RhSb3Se4S4 (C2/m)
functional: rMS-RPBEl
remark: doubtful: it includes the strain energy of another functional's geometry
formation energy: -0.12 eV per atom

monoclinic SrPdIn₃Ga (Cm, monoclinic)
functional: DFT-PBEsol
formation energy: -0.49 eV per atom

monoclinic Sn₂SiTe₂SeS (Cm, monoclinic)
functional: PET-OMat-S (machine-learned potential)
formation energy: -0.27 eV per atom

tetragonal Ca₄Cu₆AlInSn₈ (I4̄2m, tetragonal)
functional: SG4
formation energy: -0.35 eV per atom

tetragonal CoPtCu (I4mm, tetragonal)
functional: hybrid DFT (HSE06)
remark: doubtful: it includes the strain energy of another functional's geometry
formation energy: -0.20 eV per atom

monoclinic FeCoPt₂Ni₃ (P2/m, monoclinic)
functional: hybrid DFT (HSE06)
remark: doubtful: it includes the strain energy of another functional's geometry
formation energy: -0.19 eV per atom

orthorhombic CuInS₂ (Pnma, orthorhombic)
functional: PET-OMat-S (machine-learned potential)
formation energy: -0.42 eV per atom
measured: CuInS2 (I-42d): formation enthalpy -222 kJ/mol (give or take 0.034, from 902 to 1,110 K, by Knudsen-cell mass spectrometry)

orthorhombic SrNi₅P₂ (Immm, orthorhombic)
functional: optPBE-vdW
remark: doubtful: it includes the strain energy of another functional's geometry
formation energy: -0.54 eV per atom

NbTe2 (P-6m2)
functional: rVV10
formation energy: -0.37 eV per atom

orthorhombic Sc₂Zn₃Ge (Fmmm, orthorhombic)
functional: hybrid DFT (HSE06)
formation energy: -0.50 eV per atom

Ga2CrAlO6 (R3)
functional: OFR2
formation energy: -2.27 eV per atom

orthorhombic Co₄Ni₅Pt (Amm2, orthorhombic)
functional: DFT-PBEsol
remark: doubtful: it relaxed to a cell whose proportions differ from the given one's by over 8%
formation energy: -0.02 eV per atom

triclinic HfZr₃Nb₂V₂N₈ (P1, triclinic)
functional: r²SCAN+rVV10
remark: doubtful: it includes the strain energy of another functional's geometry
formation energy: -1.61 eV per atom

La4RuAu (C2/c)
functional: DFT (r2SCAN)
formation energy: -0.46 eV per atom

hexagonal Au₂Sb (P6₃/mmc, hexagonal)
functional: DFT (r2SCAN)
formation energy: 0.03 eV per atom

orthorhombic Sr₂ZrO₄ (Pbam, orthorhombic)
functional: r²SCAN+rVV10
formation energy: -3.45 eV per atom

rhombohedral BaZn₂Al (R3m, rhombohedral)
functional: hybrid DFT (HSE06)
remark: doubtful: it includes the strain energy of another functional's geometry
formation energy: -0.18 eV per atom

tetragonal PuTe₂ (P4/nmm, tetragonal)
functional: DFT-PBEsol
formation energy: -1.04 eV per atom

Pd6SnTe2 (I4mm)
functional: MACE-MPA-0 (machine-learned potential)
formation energy: -0.44 eV per atom

monoclinic K₂ZrF₆ (C2/c, monoclinic)
functional: DFT (LDA)
remark: doubtful: it includes the strain energy of another functional's geometry
formation energy: -3.64 eV per atom

rhombohedral Ba₂AuCu (R3m, rhombohedral)
functional: DFT (LDA)
remark: doubtful: it includes the strain energy of another functional's geometry
formation energy: -0.31 eV per atom

Ag2CdSiSSe3 (Cm)
functional: PET-OMat-S (machine-learned potential)
formation energy: -0.38 eV per atom

ZrV3Mo2Ge4 (Amm2)
functional: DFT-PBEsol
formation energy: -0.30 eV per atom

orthorhombic Ca₂Mg₂CuSe₅ (Imm2, orthorhombic)
functional: revTPSS
remark: doubtful: it includes the strain energy of another functional's geometry
formation energy: -1.30 eV per atom

triclinic HfTiPt₂Se₆Te₂ (P1, triclinic)
functional: optB88-vdW
remark: doubtful: it includes the strain energy of another functional's geometry
formation energy: -0.70 eV per atom

orthorhombic CuZnBi (Cmcm, orthorhombic), ultrathin sheet, layer number N = 1
functional: DFT (LDA)
remark: doubtful: it includes the strain energy of another functional's geometry
formation energy: 0.07 eV per atom

hexagonal CsRbMn₂Br₆ (P6̄m2, hexagonal)
functional: DFT (r2SCAN)
remark: not the ground state
formation energy: -1.71 eV per atom

orthorhombic SrAl₄Ga₂ (Pmm2, orthorhombic)
functional: DFT (r2SCAN)
formation energy: -0.18 eV per atom

Sc2BiSe (R-3m)
functional: DFT (r2SCAN)
formation energy: -1.31 eV per atom

orthorhombic AgCu₂AuSn₂ (Cmcm, orthorhombic)
functional: PET-OMat-S (machine-learned potential)
formation energy: -0.04 eV per atom

tetragonal MnFe₂Ni₃ (P4/mmm, tetragonal)
functional: PET-OMat-S (machine-learned potential)
formation energy: -0.04 eV per atom

rhombohedral Ag₆Al (R3̄, rhombohedral)
functional: DFT (r2SCAN)
formation energy: -0.02 eV per atom